First-principles data

compound & symmetry & theory & result & experiment \\
\hline
BiSbTeSe$_2$ & R3m & PBE+D3 & lattice constant a 4.166 Å; lattice constant c 28.920 Å & a = 4.16, c = 29.41 Å (powder XRD of crushed crystals) \\
W5B21 & P63/m & vdW-DF2 & lattice constant a 9.044 Å; lattice constant c 6.508 Å & - \\
α-TeO2 & P41212 & revPBE+D3 & lattice constant a 4.838 Å; lattice constant c 7.546 Å & a = 4.812, c = 7.615 Å (tetragonal, powder, XRD Rietveld refinement) \\
cubic rubidium hexaiodotellurate(IV) & - & rVV10 & lattice constant a 11.647 Å & - \\
cubic scandium sesquioxide & Ia$\bar{3}$ & revTPSS & lattice constant a 9.860 Å & a = 9.845 Å (cubic) \\
titanium germanide (Ti$_5$Ge$_3$) & P6$_3$/mcm & r2SCAN+rVV10 & lattice constant a 7.531 Å; lattice constant c 5.177 Å & a = 7.56, c = 5.23 Å (D8_8) \\
mixed-valence perovskite CsAuBr3 & - & rVV10 & lattice constant a 7.777 Å; lattice constant c 11.372 Å & a = 7.787 Å (tetragonal distorted perovskite, single crystal, 298 K, single-crystal X-ray diffraction) \\
stibiocolumbite (NbSbO$_4$) & - & r2SCAN+D4 & lattice constant a 5.545 Å; lattice constant b 4.900 Å; lattice constant c 11.876 Å & a = 5.557, b = 4.932, c = 11.795 Å (diffraction, on the paper's own axes) \\
molybdenum(III) bromide & Pmmn & r2SCAN+D4 & lattice constant a 6.152 Å; lattice constant b 11.529 Å; lattice constant c 6.657 Å & a = 6.077, b = 11.442, c = 6.605 Å (X-ray diffraction, on the paper's own axes) \\
rock-salt baria & - & vdW-DF2 & lattice constant a 5.668 Å & a = 5.524 Å \\
B2 ScAl & Pm$\bar{3}$m & vdW-DF-cx & lattice constant a 3.354 Å & a = 3.45 Å (CsCl type, 298 K) \\
monoclinic Cu$_6$Sn$_5$ & - & DFT-r2SCAN & lattice constant a 10.985 Å; lattice constant b 7.275 Å; lattice constant c 9.833 Å; cell angle β 98.59 degrees & a = 11.022, b = 7.282, c = 9.827 Å (on the paper's own axes) \\